In the lab, unstrained ZrO2 (tetragonal, P42/nmc) shows a highest zone-centre phonon of 648 cm⁻¹ (powder, Raman spectroscopy). PBE predicts that zirconia (ZrO2) (space group P42/nmc) ((110) in-plane biaxial strain of +3%) (remark: without LO-TO splitting) has a maximum zone-center phonon frequency (no LO-TO splitting) of 598 cm⁻¹. PBE gives Sn4Cu4PdAu3 (space group Amm2) (ε_[100] = -1.5%, uniaxial) (remark: doubtful) an elastic strain energy of 1.662 meV per atom.